Simulation summary

[r2SCAN meta-GGA] Na6MnS4 (space group P63mc): phonon cutoff frequency = 334 cm-1, zone-center wavenumber ν_LO of the highest longitudinal mode = 334 cm-1, DOS-weighted average phonon frequency ω_av = 172 cm-1, Debye temperature Θ_D based on the mean phonon frequency ⟨ω⟩ = 330 K, maximum phonon gap = 30 cm-1, zero-point energy (ZPE) = 32.0 meV atom⁻¹
[r2SCAN meta-GGA] La3(TeO6)(BO3) (space group P63): phonon cutoff frequency = 1336 cm-1, zone-center wavenumber ν_LO of the highest longitudinal mode = 1336 cm-1, DOS-weighted average phonon frequency ω_av = 389 cm-1, Debye temperature Θ_D based on the mean phonon frequency ⟨ω⟩ = 747 K, maximum phonon gap = 316 cm-1, zero-point energy (ZPE) = 72.4 meV atom⁻¹
[r2SCAN+rVV10] Cd₃PCl₃ (space group P-3m1, #164): phonon cutoff frequency = 395 cm-1, zone-center wavenumber ν_LO of the highest longitudinal mode = 395 cm-1, DOS-weighted average phonon frequency ω_av = 148 cm-1, Debye temperature Θ_D based on the mean phonon frequency ⟨ω⟩ = 284 K, maximum phonon gap = 57 cm-1, zero-point energy (ZPE) = 27.5 meV atom⁻¹
[r2SCAN meta-GGA] La₂TiO₅ (space group Pnma, #62): phonon cutoff frequency = 849 cm-1, zone-center wavenumber ν_LO of the highest longitudinal mode = 849 cm-1, DOS-weighted average phonon frequency ω_av = 318 cm-1, Debye temperature Θ_D based on the mean phonon frequency ⟨ω⟩ = 610 K, maximum phonon gap = 58 cm-1, zero-point energy (ZPE) = 59.1 meV atom⁻¹
[r2SCAN meta-GGA] Ho₃Au₃Sb₄ (space group I-43d, #220): phonon cutoff frequency = 176 cm-1, DOS-weighted average phonon frequency ω_av = 102 cm-1, Debye temperature Θ_D based on the mean phonon frequency ⟨ω⟩ = 196 K, maximum phonon gap = 0 cm-1, zero-point energy (ZPE) = 19.0 meV atom⁻¹, isochoric specific heat capacity (298 K) = 0.155 J g⁻¹ K⁻¹
[r2SCAN meta-GGA] Ca₅Ta₄O₁₅ (space group P-3c1, #165): phonon cutoff frequency = 881 cm-1, DOS-weighted average phonon frequency ω_av = 345 cm-1, Debye temperature Θ_D based on the mean phonon frequency ⟨ω⟩ = 662 K, maximum phonon gap = 24 cm-1, zero-point energy (ZPE) = 64.2 meV atom⁻¹, isochoric specific heat capacity (298 K) = 0.400 J g⁻¹ K⁻¹
[r2SCAN+rVV10] Na₄SnSe₄ (space group P-42₁c, #114): phonon cutoff frequency = 253 cm-1, zone-center wavenumber ν_LO of the highest longitudinal mode = 253 cm-1, DOS-weighted average phonon frequency ω_av = 137 cm-1, Debye temperature Θ_D based on the mean phonon frequency ⟨ω⟩ = 262 K, maximum phonon gap = 13 cm-1, zero-point energy (ZPE) = 25.4 meV atom⁻¹
[r2SCAN+rVV10] 1T-palladium ditelluride: phonon cutoff frequency = 182 cm-1, DOS-weighted average phonon frequency ω_av = 118 cm-1, Debye temperature Θ_D based on the mean phonon frequency ⟨ω⟩ = 225 K, maximum phonon gap = 28 cm-1, zero-point energy (ZPE) = 21.9 meV atom⁻¹, isochoric specific heat capacity (298 K) = 0.201 J g⁻¹ K⁻¹ [experiment: Debye temperature = 202 K (trigonal CdI2 type, single crystal, calorimetric, thermal relaxation calorimetry)]
[r2SCAN+U] K2NiF4-type Rb₂NiF₄: phonon cutoff frequency = 480 cm-1, zone-center wavenumber ν_LO of the highest longitudinal mode = 445 cm-1, DOS-weighted average phonon frequency ω_av = 204 cm-1, Debye temperature Θ_D based on the mean phonon frequency ⟨ω⟩ = 391 K, maximum phonon gap = 0 cm-1, zero-point energy (ZPE) = 37.9 meV atom⁻¹
[r2SCAN meta-GGA] B2 ScCo: phonon cutoff frequency = 314 cm-1, DOS-weighted average phonon frequency ω_av = 193 cm-1, Debye temperature Θ_D based on the mean phonon frequency ⟨ω⟩ = 370 K, maximum phonon gap = 0 cm-1, zero-point energy (ZPE) = 35.9 meV atom⁻¹, isochoric specific heat capacity (298 K) = 0.445 J g⁻¹ K⁻¹ [experiment: Debye temperature = 446 K (CsCl type, calorimetric, extrapolated to 0 K)]
[r2SCAN+rVV10] rhenium nitride tetrachloride (space group I4, #79): phonon cutoff frequency = 1181 cm-1, zone-center wavenumber ν_LO of the highest longitudinal mode = 1071 cm-1, DOS-weighted average phonon frequency ω_av = 254 cm-1, Debye temperature Θ_D based on the mean phonon frequency ⟨ω⟩ = 488 K, maximum phonon gap = 650 cm-1, zero-point energy (ZPE) = 47.3 meV atom⁻¹
[r2SCAN meta-GGA] antiperovskite tetramanganese nitride: phonon cutoff frequency = 599 cm-1, DOS-weighted average phonon frequency ω_av = 261 cm-1, Debye temperature Θ_D based on the mean phonon frequency ⟨ω⟩ = 501 K, maximum phonon gap = 210 cm-1, zero-point energy (ZPE) = 48.5 meV atom⁻¹, isochoric specific heat capacity (298 K) = 0.456 J g⁻¹ K⁻¹
[r2SCAN+rVV10] C3H5Cl3MnN2 (space group C2/c): phonon cutoff frequency = 3281 cm-1, DOS-weighted average phonon frequency ω_av = 925 cm-1, Debye temperature Θ_D based on the mean phonon frequency ⟨ω⟩ = 1775 K, maximum phonon gap = 1487 cm-1, zero-point energy (ZPE) = 172.1 meV atom⁻¹, isochoric specific heat capacity (298 K) = 0.761 J g⁻¹ K⁻¹
[r2SCAN meta-GGA] GdLu7O12 (space group I212121): phonon cutoff frequency = 621 cm-1, DOS-weighted average phonon frequency ω_av = 309 cm-1, Debye temperature Θ_D based on the mean phonon frequency ⟨ω⟩ = 593 K, maximum phonon gap = 56 cm-1, zero-point energy (ZPE) = 57.5 meV atom⁻¹, isochoric specific heat capacity (298 K) = 0.257 J g⁻¹ K⁻¹
[r2SCAN+rVV10] C₁₈H₁₄MnN₈O₄ (space group P-1, #2): phonon cutoff frequency = 3535 cm-1, zone-center wavenumber ν_LO of the highest longitudinal mode = 3535 cm-1, DOS-weighted average phonon frequency ω_av = 990 cm-1, Debye temperature Θ_D based on the mean phonon frequency ⟨ω⟩ = 1900 K, maximum phonon gap = 735 cm-1, zero-point energy (ZPE) = 184.2 meV atom⁻¹
[r2SCAN meta-GGA] calcite calcium carbonate (space group R-3c, #167): phonon cutoff frequency = 1560 cm-1, zone-center wavenumber ν_LO of the highest longitudinal mode = 1560 cm-1, DOS-weighted average phonon frequency ω_av = 543 cm-1, Debye temperature Θ_D based on the mean phonon frequency ⟨ω⟩ = 1042 K, maximum phonon gap = 316 cm-1, zero-point energy (ZPE) = 101.0 meV atom⁻¹ [experiment: Debye temperature = 494.5 K (calcite, single crystal, 298 K, from elastic constants, Hill average from single-crystal elastic constants, ultrasonic pulse)]
[r2SCAN meta-GGA] Rb2LiLa(BO3)2 (space group P21/c): phonon cutoff frequency = 1376 cm-1, zone-center wavenumber ν_LO of the highest longitudinal mode = 1376 cm-1, DOS-weighted average phonon frequency ω_av = 434 cm-1, Debye temperature Θ_D based on the mean phonon frequency ⟨ω⟩ = 832 K, maximum phonon gap = 262 cm-1, zero-point energy (ZPE) = 80.7 meV atom⁻¹
[r2SCAN meta-GGA] MgCuP (space group Pnma, #62): phonon cutoff frequency = 359 cm-1, zone-center wavenumber ν_LO of the highest longitudinal mode = 359 cm-1, DOS-weighted average phonon frequency ω_av = 204 cm-1, Debye temperature Θ_D based on the mean phonon frequency ⟨ω⟩ = 391 K, maximum phonon gap = 0 cm-1, zero-point energy (ZPE) = 37.9 meV atom⁻¹
[r2SCAN meta-GGA] C15 LaNi2 (space group Fd-3m): phonon cutoff frequency = 214 cm-1, DOS-weighted average phonon frequency ω_av = 129 cm-1, Debye temperature Θ_D based on the mean phonon frequency ⟨ω⟩ = 248 K, maximum phonon gap = 0 cm-1, zero-point energy (ZPE) = 24.0 meV atom⁻¹, isochoric specific heat capacity (298 K) = 0.282 J g⁻¹ K⁻¹
[r2SCAN meta-GGA] Rb₄MgCdPb₂ (space group C2/m, #12) (remark: may be too low, without LO-TO splitting): phonon cutoff frequency = 275 cm-1
[r2SCAN meta-GGA] Ca₃HfZr₂N₆ (space group C2/m, #12): phonon cutoff frequency = 638 cm-1, DOS-weighted average phonon frequency ω_av = 334 cm-1, Debye temperature Θ_D based on the mean phonon frequency ⟨ω⟩ = 641 K, maximum phonon gap = 0 cm-1, zero-point energy (ZPE) = 62.2 meV atom⁻¹, isochoric specific heat capacity (298 K) = 0.420 J g⁻¹ K⁻¹
[r2SCAN meta-GGA] Ba2BiSbO6 (space group C2/m): phonon cutoff frequency = 688 cm-1, DOS-weighted average phonon frequency ω_av = 258 cm-1, Debye temperature Θ_D based on the mean phonon frequency ⟨ω⟩ = 495 K, maximum phonon gap = 54 cm-1, zero-point energy (ZPE) = 47.9 meV atom⁻¹, isochoric specific heat capacity (298 K) = 0.303 J g⁻¹ K⁻¹
[r2SCAN+rVV10] CH3NH3F (space group R3m): phonon cutoff frequency = 3132 cm-1, DOS-weighted average phonon frequency ω_av = 1323 cm-1, Debye temperature Θ_D based on the mean phonon frequency ⟨ω⟩ = 2538 K, maximum phonon gap = 1143 cm-1, zero-point energy (ZPE) = 246.0 meV atom⁻¹, isochoric specific heat capacity (298 K) = 1.56 J g⁻¹ K⁻¹
[r2SCAN+U] NiMnCr₂O₆ (space group R3, #146): phonon cutoff frequency = 683 cm-1, DOS-weighted average phonon frequency ω_av = 416 cm-1, Debye temperature Θ_D based on the mean phonon frequency ⟨ω⟩ = 799 K, maximum phonon gap = 18 cm-1, zero-point energy (ZPE) = 77.5 meV atom⁻¹, isochoric specific heat capacity (298 K) = 0.566 J g⁻¹ K⁻¹
[r2SCAN meta-GGA] Sr2ScAlO5 (space group Ima2): phonon cutoff frequency = 876 cm-1, zone-center wavenumber ν_LO of the highest longitudinal mode = 874 cm-1, DOS-weighted average phonon frequency ω_av = 340 cm-1, Debye temperature Θ_D based on the mean phonon frequency ⟨ω⟩ = 653 K, maximum phonon gap = 0 cm-1, zero-point energy (ZPE) = 63.3 meV atom⁻¹
[r2SCAN meta-GGA] Sr3GeO5 (space group P4/ncc): phonon cutoff frequency = 805 cm-1, zone-center wavenumber ν_LO of the highest longitudinal mode = 805 cm-1, DOS-weighted average phonon frequency ω_av = 293 cm-1, Debye temperature Θ_D based on the mean phonon frequency ⟨ω⟩ = 563 K, maximum phonon gap = 269 cm-1, zero-point energy (ZPE) = 54.6 meV atom⁻¹
[r2SCAN+U] CuMnVO₄ (space group Cmcm, #63): phonon cutoff frequency = 862 cm-1, zone-center wavenumber ν_LO of the highest longitudinal mode = 860 cm-1, DOS-weighted average phonon frequency ω_av = 333 cm-1, Debye temperature Θ_D based on the mean phonon frequency ⟨ω⟩ = 638 K, maximum phonon gap = 189 cm-1, zero-point energy (ZPE) = 61.9 meV atom⁻¹
[r2SCAN+U] BaVO3 (space group Pm-3m) (remark: has imaginary modes; may be too low, without LO-TO splitting): phonon cutoff frequency = 1349 cm-1
[r2SCAN+U] NiInF₆ (space group P-1, #2): phonon cutoff frequency = 656 cm-1, zone-center wavenumber ν_LO of the highest longitudinal mode = 652 cm-1, DOS-weighted average phonon frequency ω_av = 294 cm-1, Debye temperature Θ_D based on the mean phonon frequency ⟨ω⟩ = 564 K, maximum phonon gap = 38 cm-1, zero-point energy (ZPE) = 54.7 meV atom⁻¹
[r2SCAN+U] Ni2FeTaO6 (space group R3): phonon cutoff frequency = 786 cm-1, zone-center wavenumber ν_LO of the highest longitudinal mode = 786 cm-1, DOS-weighted average phonon frequency ω_av = 357 cm-1, Debye temperature Θ_D based on the mean phonon frequency ⟨ω⟩ = 686 K, maximum phonon gap = 50 cm-1, zero-point energy (ZPE) = 66.5 meV atom⁻¹
[r2SCAN meta-GGA] normal spinel magnesium orthostannate: phonon cutoff frequency = 742 cm-1, zone-center wavenumber ν_LO of the highest longitudinal mode = 741 cm-1, DOS-weighted average phonon frequency ω_av = 388 cm-1, Debye temperature Θ_D based on the mean phonon frequency ⟨ω⟩ = 744 K, maximum phonon gap = 99 cm-1, zero-point energy (ZPE) = 72.1 meV atom⁻¹
[r2SCAN meta-GGA] Eu2(CN2)Cl2 (space group C2/m): phonon cutoff frequency = 2099 cm-1, zone-center wavenumber ν_LO of the highest longitudinal mode = 2099 cm-1, DOS-weighted average phonon frequency ω_av = 349 cm-1, Debye temperature Θ_D based on the mean phonon frequency ⟨ω⟩ = 670 K, maximum phonon gap = 733 cm-1, zero-point energy (ZPE) = 64.9 meV atom⁻¹